Computed values

MgTiO3 (P4mm) by SevenNet-l3i5+D3(BJ) (machine-learned potential) => minimum optical phonon frequency ω_min at the Γ point (imaginary modes negative) 112.2 cm-1
trigonal Sc3Ga2AlN6 (P3m1), +3% equibiaxial strain in (0001) by PBE (remark: doubtful) => harmonic average of the effective mass of holes over crystal directions 2.171 m_0
tetragonal CuInO2 (P4mm) by PBEsol => average volume per atom 12 Å³ per atom [experiment: CuInO2 (R-3m): volume = 13.60 Å³/atom (diffraction)]
ZrMo3Fe3Ge6 (Cmm2) by PBE (remark: not the ground state) => average volume per atom 16 Å³ per atom
YBaCuCrO5 (P4mm) by CHGNet 0.3.0 (machine-learned potential) => incompressibility 95 GPa
rhombohedral ordered Ga0.5In0.5N (R-3m), -2.4% equibiaxial strain in (0001) by GFN1-xTB (tight binding) => energy difference ΔE with respect to the unstrained lattice 9.657 meV per atom, mean in-plane stress (negative in compression) -5.323 GPa
hexagonal HfTi3AlN3 (P-6m2) by PBEsol => E_f -1.6 eV/atom
Pb5C3Ge2 (P3m1), at 0.5 GPa by r2SCAN (remark: doubtful) => maximum first-shell bond length around lead 3.725 Å
HfNiSi2 (Pmn21) by PBEsol => maximum first-shell bond length around nickel 2.580 Å
half-Heusler TiCoSb, -3% equibiaxial strain in (111) by PET-OMAD-S (machine-learned potential) => average volume per atom 16 Å³ per atom
orthorhombic Hf2CoRu2Si4 (Imm2) by PBEsol => density of states N(E) averaged over approximately EF ± 0.2 eV 0.429 states/eV per atom
rhombohedral ScInBi2O6 (R3), +6.75% shear deformation between [0001] and [11-20] by PBE => energy difference ΔE with respect to the unstrained lattice 7.569 meV per atom, σ_shear 2.452 GPa
tetragonal TiWRuAl2 (I4mm), uniaxial [100] strain of -1% by PBEsol (remark: doubtful) => energy difference ΔE with respect to the unstrained lattice 0.266 meV per atom
trigonal Rb2PtC2 (P-3m1), at the lattice parameters of Cs2PtC2 by PBE => minimum optical phonon frequency ω_min at the Γ point (imaginary modes negative) 28.49 cm-1
rhombohedral CdZnPbGeO6 (R3), at the lattice parameters of CdZnSnGeO6 by PBE => computed energy gap 0.8 eV
Nd3Fe6Bi2Sb3 (Pmmn) by PBE => unit-cell parameter a 4.333 Å, cell length b 12.77 Å, unit cell dimension c 10.74 Å